Calculated properties

r2SCAN predicts that Sr5Pt2Sn intermetallic in I4/mcm, tetragonal has a plasma frequency of 1.78 eV, a rms Fermi velocity of 2.85 ×10⁵ m/s, a resistivity times mean free path of 46.7 ×10⁻¹⁶ Ω m², a lowest plasma frequency of 1.75 eV, a highest plasma frequency of 1.80 eV and a resistivity times mean free path along best axis of 46.5 ×10⁻¹⁶ Ω m².
r2SCAN gives Co2CuGe in I4/mmm a net moment of 0.00 μB/atom.
r²SCAN+U+rVV10 gives KHgMnCl5 in C2/c a volume of 27.6 Å³/atom.
r2SCAN predicts that ScHfW4 intermetallic in F-43m, cubic has an interband ε2 (3 eV) of 17 and an interband ε2 (5 eV) of 9.8.
r²SCAN+rVV10 shifted to the HSE06 gap gives CdBe4Te5 (cadmium beryllium telluride) in I-4m2, tetragonal a calculated onset above band gap of 0.76 eV, an onset of direct absorption at 10 per μm of 3.44 eV, a direct absorption at 589 nm of 0.00 per μm and an efficiency of an ideal solar cell 0.5 μm thick by direct absorption of 2.6 %.
r2SCAN predicts that Cs3Rb4AgF8 (cesium rubidium silver fluoride) in C2/m, monoclinic has a volume of 23.3 Å³/atom.
r2SCAN gives NbRu3Al2 intermetallic in P4/mmm, tetragonal a resistivity times mean free path along worst axis of 15.0 ×10⁻¹⁶ Ω m².
r2SCAN gives NaTl2AsF6 in Fm-3m, cubic a mean electron mass of 1.10 m_e.
r2SCAN gives La2ScRh4Si3 (lanthanum scandium rhodium silicide) in P-4m2, tetragonal an interband ε2 (3 eV) of 16 and an interband ε2 (5 eV) of 9.5.
r2SCAN gives MgPd6Au8 intermetallic in R-3, rhombohedral a plasma frequency of 4.26 eV, a rms Fermi velocity of 6.26 ×10⁵ m/s, a resistivity times mean free path of 17.9 ×10⁻¹⁶ Ω m², a lowest plasma frequency of 3.99 eV, a highest plasma frequency of 4.38 eV and a resistivity times mean free path along best axis of 16.9 ×10⁻¹⁶ Ω m².
r2SCAN gives Cu3SbSe4 in Pmn21 (remark: metallic, and in good metals electrons carry most of the heat) a bulk over shear modulus of 2.66, a longitudinal sound speed of 4.10 km/s, a transverse sound speed of 2.05 km/s, a mean sound speed of 2.30 km/s, a Debye temperature of 242 K and a minimum lattice thermal conductivity of 0.57 W/(m K). In experiments on Cu3SbSe4 (I-42m), the longitudinal speed of sound is 3 km/s (298 K, ultrasound), the transverse speed of sound is 2.012 km/s (polycrystal, 96.6% dense, 295 K, sound velocity measurement), the mean speed of sound is 2.256 km/s (polycrystal, 96.6% dense, 295 K, from measured longitudinal and transverse sound velocities) and the Debye temperature is 238 K (polycrystal, 96.6% dense, from elastic constants, from sound velocities measured at room temperature).
r2SCAN gives Hf4In5Ga2 intermetallic in P2/m, monoclinic a reflectance (450 nm) of 54 %, a reflectance (550 nm) of 54 %, a reflectance (633 nm) of 54 % and a reflectance (650 nm) of 55 %.
r²SCAN+rVV10 gives Ba2CaPd4Sb3 (barium calcium palladium antimonide) in P-4m2, tetragonal a states at Fermi level with spin-orbit coupling of 0.48 per eV per atom.
r²SCAN+rVV10 gives Rb4PtO2 (rubidium platinum oxide) in R-3m, rhombohedral a mean electron mass of 1.40 m_e.
r²SCAN+U gives SrLa2Cr2O7 (strontium lanthanum chromium oxide) in I4/mmm, tetragonal a net moment of 0.00 μB/atom.
r²SCAN+rVV10 predicts that BiSbS3 in Pnma, orthorhombic has a bulk modulus of 34 GPa.
r2SCAN gives LaPtSi (lanthanum platinum silicide) in I41md, tetragonal an electrons per atom (filled shells, Si 3p) of 2.9 and a band centre from the Fermi level (filled shells, Si 3p) of -2.79 eV.
HSE06 gives Na3BaSr2Sb3 in Amm2 a calculated band gap of 1.57 eV.
r²SCAN+U shifted to the HSE06 gap predicts that CaMg14CrO16 (calcium magnesium chromium oxide) in Pmmm, orthorhombic has a refractive index at 589 nm (along a) of 1.85, a refractive index at 589 nm (along b) of 1.72 and a refractive index at 589 nm (along c) of 1.72.
r²SCAN+rVV10 predicts that C34H8Cu4F20 in P-1 has an energy of formation of -0.49 eV/atom.
r2SCAN predicts that La2Cu4Ge3Si in P-4m2, tetragonal has a shear modulus of 51.9 GPa, a Young's modulus of 133 GPa, a Poisson ratio of 0.28, a density of 7.25 g/cm³, a hydrostatic bulk modulus of 103 GPa and a universal anisotropy index of 0.20.
r2SCAN gives Ba2LaNbO6 (barium lanthanum niobium oxide) in P21/c, monoclinic an electrons per atom (filled shells, Ba 5p) of 5.9, a band centre from the valence band top (filled shells, Ba 5p) of -10.70 eV, an electrons per atom (filled shells, La 5d) of 1.3, a band centre from the valence band top (filled shells, La 5d) of -2.14 eV, an electrons per atom (filled shells, La 4f) of 0.3 and a band centre from the valence band top (filled shells, La 4f) of -1.10 eV.
HSE06 predicts that Y2Si2O7 in Pnma has a calculated least direct gap of 7.02 eV and a calculated band gap with spin-orbit coupling of 7.02 eV.
r2SCAN gives La3Ga intermetallic in Pm-3m, cubic a states at the Fermi level of 1.44 per eV per atom.
r2SCAN predicts that Ti3ZnAl intermetallic in Cmcm, orthorhombic has a bulk modulus of 112 GPa.
r2SCAN predicts that VRh4CuGa2 intermetallic in P4/mmm, tetragonal has a nearest neighbours (Rh–Ga) of 2.57 Å, a nearest neighbours (V–Rh) of 2.57 Å and a nearest neighbours (Rh–Cu) of 2.60 Å.
r2SCAN predicts that Sr2CaPtO6 (strontium calcium platinum oxide) in P21/c, monoclinic has an elastic constant (C46) of 4.3 GPa.
r²SCAN+U predicts that Ca2Fe3O8 (calcium iron oxide) in P-1, triclinic has an electron mass (at 16° from c) of 1.3 m_e and an electron mass (at 3° from a) of 5.9 m_e.
r2SCAN gives Ca6Mg2In intermetallic in P-3m1, trigonal an energy of formation of -0.14 eV/atom.
r2SCAN gives VFePt2 intermetallic in P4/mmm, tetragonal a reflectance (450 nm) of 61 %, a reflectance (550 nm) of 63 %, a reflectance (633 nm) of 64 % and a reflectance (650 nm) of 64 %.
r2SCAN predicts that Sc3Ni4Ga2 in C2/m has a colour CIELAB (L*) of 77, a colour CIELAB (a*) of -2, a colour CIELAB (b*) of 4 and a colour CIELAB (C*) of 4.
r2SCAN predicts that MgSn intermetallic in R-3m, rhombohedral has a states at Fermi level with spin-orbit coupling of 0.26 per eV per atom.